Simulation summary

Zr8Co6PdPt (P2/m); DFT (PBEsol) (remark: doubtful); ΔHf -0.40 eV/atom
ordered Sn0.5Ge0.5S0.25Se0.75 (I4/mmm, tetragonal); GAM; lowest Γ-point phonon frequency excluding acoustic modes (imaginary reported as negative) -165.1 cm^-1
In5Ni4 (I4/mmm, tetragonal); MACE-MPA-0 (machine-learned potential); V/N 17.3 Å3/atom
AsBiNa2Zn2 (P-4m2, tetragonal); SevenNet-l3i5 (machine-learned potential); lowest Γ-point phonon frequency excluding acoustic modes (imaginary reported as negative) 38.20 cm^-1
C8H5NiS5 (P2_1, monoclinic); rVV10; largest local magnetic moment (spin contribution) 0.390 Bohr magnetons
dithallium oxide (Tl2O) (R-3m, rhombohedral), ε_[11-20] = +1.5%, uniaxial; rev-vdW-DF2; V/N 23.4 Å3/atom [measured: unstrained Tl2O (R-3m): volume = 22.51 Å³/atom (diffraction)]
NbPt2 (Immm); WC; V/N 15.7 Å3/atom [measured: volume = 15.60 Å³/atom (diffraction)]
AlHgScSe2Te2 (C2, monoclinic); GW (G0W0 from r2SCAN); computed minimum vertical band gap 2.234 eV
CuCN2 (P63/mmc); LAK; DOS within ~0.2 eV of EF 0.703 states/eV per atom
In3O6Sn2Ti (C2/m, monoclinic); MACE-MPA-0 (machine-learned potential); V/N 15.9 Å3/atom
CoFeNi (Pnma, orthorhombic); HSE06 hybrid DFT; total magnetic moment per atom 2.04 Bohr magnetons per atom [measured: Fe0.333Co0.333Ni0.333 (alloy, Fm-3m): saturation moment per atom = 1.702 μB (5 K, SQUID magnetometry)]
ordered Ge0.125Si0.875 (Cm, monoclinic), +1.6% (010) biaxial strain, out-of-plane dimension fixed; DFT-LDA (remark: doubtful); electron effective mass m* 0.27 m_0
CuN2 (R-3m, rhombohedral), same cell size and shape as CuO2; rev-vdW-DF2 (remark: without LO-TO splitting); highest phonon wavenumber at q = 0 (without LO–TO splitting) 548 cm^-1
AlCoNi (I4mm, tetragonal); PBEsol+DMFT; maximum dynamically screened moment of a d shell in the paramagnetic state 0.529 Bohr magnetons; largest instantaneous d-electron local moment 1.453 Bohr magnetons; quasi-particle mass in units of the bare band mass 1.845
hexagonal tricobalt nitride; MS1; total magnetic moment per atom 0.79 Bohr magnetons per atom
Al3Ga2O8 (C2/m, monoclinic), ε_[100] = -1%, uniaxial; r2SCAN meta-GGA; longest Al bond length in the first coordination shell 1.955 Å; average Poisson strain 0.317 %
OSSr (Imm2, orthorhombic); DSH; computed minimum vertical band gap 4.305 eV
Ga7NP3As3 (R3m), at 1.5 GPa; r2SCAN meta-GGA; V/N 19.7 Å3/atom
LiTaF6 (P42/mcm); SG4; V/N 12.5 Å3/atom
Mo2PtSe4Te2 (P-6m2, hexagonal); DFT-LDA; ΔHf -0.39 eV/atom
Mg4Se5Y (I4/mmm, tetragonal); BLYP; computed energy gap 0.00 eV
SSc4Zr (C2/c, monoclinic); HSE06 hybrid DFT; DOS within ~0.4 eV of EF 0.667 states/eV per atom
CuIn5S4Se4 (P-42m, tetragonal); r2SCAN meta-GGA; C33 49.23 GPa; C44 24.59 GPa; Poisson's ratio from the Hill-averaged bulk and shear moduli 0.281; isotropic aggregate VP 3.536 km s⁻¹; S-wave velocity of the polycrystalline material 1.951 km s⁻¹; θD^el 217.3 K
ordered Hf0.5Ti0.5O2 (P-42_1m, tetragonal), (001) biaxial strain, ε = -1.6%; DFT (PBEsol); lowest Γ-point phonon frequency excluding acoustic modes (imaginary reported as negative) 77.06 cm^-1; ⟨ε∞⟩ 6.204; orientationally averaged refractive index in the long-wavelength limit 2.491; double refraction (ne − no) 0.124 [measured: Hf0.5Ti0.5O2 (orthorhombic, Pbcn): refractive index = 2.2 (film, at 550 nm, annealed, XPS Hf:Ti 0.38:0.62)]
CoFe3Pt2 (P2/m, monoclinic), (010) biaxial strain, ε = -1.2%; DFT (PBEsol); total magnetic moment per atom 1.79 Bohr magnetons per atom
Fe3As (Pm-3m); HSE06 hybrid DFT; V/N 13.1 Å3/atom
C10H14O4Pt (P-1, triclinic); r2SCAN+D3(BJ); longest Pt bond length in the first coordination shell 1.989 Å
La2Mo4O15 (P21/c); HSE06 hybrid DFT; computed minimum vertical band gap 4.712 eV
NpSO5, sheet, +2.4% biaxial strain in its plane; HSE06 hybrid DFT; computed energy gap 2.97 eV
SrB2S4 (R-3); HSE06 hybrid DFT; computed energy gap 4.03 eV
Nb5Se4 (I4/m); DFT (PBEsol); V/N 18.3 Å3/atom
ordered NbMo0.5W0.5S5 (P-4m2, tetragonal); DFT (PBEsol); V/N 24.3 Å3/atom